* Zr2Ta2C3 [C2/m, No. 12], nitrogen interstitial: r2SCAN E_bind (single N interstitial) 1.98 eV, change in cell volume induced by one extra nitrogen atom -1.9 Å3, change in total magnetization of the cell upon insertion of one N atom 0.00 μ_B
* Ca4Al2Si2O11 [C2, No. 5]: PBE0 E_form -3.13 eV atom⁻¹
* Ba2GeS4 [P21/m], neutral S vacancy, S-rich: r2SCAN formation enthalpy 1.97 eV
* ordered CuAlSe1.5S0.5 [C2, No. 5], gap: own, wavelength: 589, thickness: 500: r2SCAN with independent particles and B3LYP's gap, at 589 nm refractive index at 589 nm (for photon energies below the direct gap) 2.53, optical birefringence at λ = 589 nm (provided ħω is below the direct bandgap) 0.038
* Ti4SnO10 [Cmmm, No. 65]: r2SCAN volume per atom 10.7 Å³/atom
* Cu2HgGeTeS3 [Cm]: HSE06 calculated direct band gap 0.91 eV, calculated E_gap with SO coupling 0.86 eV, mass density 5.84 g/cm³, energy relative to the most stable decomposition products 61 meV per atom
* ordered LaGa0.125Al0.875O3(110) [Pm-3m, No. 221]: HSE06, as a correction to r2SCAN E_vac − E_C (HSE06) 2.13 eV, HSE06-calculated ionization energy (IE) 6.99 eV
* ScP3O9 [Cc]: r2SCAN mass density 2.70 g/cm³, energy relative to the most stable decomposition products 8 meV per atom, E_coh 5.74 eV atom⁻¹; vs experimental value: ScP3O9 (I-43d): density = 2.48 g/cm³
* PrLu8Y7O16(O2)8 [Cm, No. 8]: HSE06 (remark: 4f levels left out) calculated E_gap with SO coupling 5.69 eV
* TaNb2C2 [Immm, No. 71]: r2SCAN E_form -0.64 eV atom⁻¹
* Sc3AsTe2 [R-3m, No. 166]: r2SCAN B_0 75 GPa
* Sm3Cu6Sn5 [Immm, No. 71]: r2SCAN mass density 8.57 g/cm³, energy relative to the most stable decomposition products 16 meV per atom, electronic DOS g(E_F) 0.27 per eV per atom
* CdAlSbSe [Pmn2_1, No. 31]: HSE06 calculated direct band gap 1.42 eV, calculated E_gap with SO coupling 1.33 eV
* Hf5Zr20(CN)C24 [I4, No. 79], no spin: r2SCAN mass density 7.65 g/cm³, E_coh 7.64 eV atom⁻¹, electronic DOS g(E_F) 0.193 per eV per atom
* LaSb3O9 [Cmcm, No. 63]: HSE06 calculated direct band gap 3.60 eV, calculated E_gap with SO coupling 3.60 eV
* calcite-type InBO3 [R-3c]: r2SCAN B_0 174 GPa; vs experimental value: bulk modulus = 158 GPa (synchrotron powder XRD in a diamond anvil cell at room temperature)
* BaSn2Bi [P4/mmm]: r2SCAN+rVV10 E_form -0.45 eV atom⁻¹
* Cu2BeGeTe4(112) [I-42m, No. 121]: r2SCAN+rVV10 γ_surf 0.51 J/m2
* Pd6Cu7(0001) [P6_3/mmc, No. 194]: the study of adsorption in HSE06+D4 (starting from r2SCAN's structures) (remark: on one of two sides that nearly tie) adsorption energy of hydrogen from HSE06 with the D4 dispersion correction -0.49 eV, hydrogen adsorption energy minus CO adsorption energy from HSE06 with the D4 dispersion correction 1.20 eV
* NaZrNi [Cmcm, No. 63]: r2SCAN volume per atom 23.0 Å³/atom
* In31MoTe16S32 [Cm, No. 8]: HSE06 calculated energy gap 1.60 eV
* ZrO2 [Pca21], Y on Zr's site: the study of a defect (r2SCAN, against HSE06's band edges, with one trapped carrier's self-interaction removed) defect formation energy at mid-gap under the most favorable growth conditions -0.02 eV, formation energy of the defect on its preferred site (Fermi level at midgap, most favourable chemical potentials) -0.02 eV
* Na3VO4(010) [Pmn2_1, No. 31]: r2SCAN+rVV10 (remark: about 0.4 eV less on a face of like energy) electron affinity χ from a semilocal functional 1.06 eV, semilocal ionization energy 5.54 eV
* CaGeI4 [C2/m, No. 12]: r2SCAN+rVV10 mass density 4.53 g/cm³, energy relative to the most stable decomposition products 7 meV per atom, E_coh 3.09 eV atom⁻¹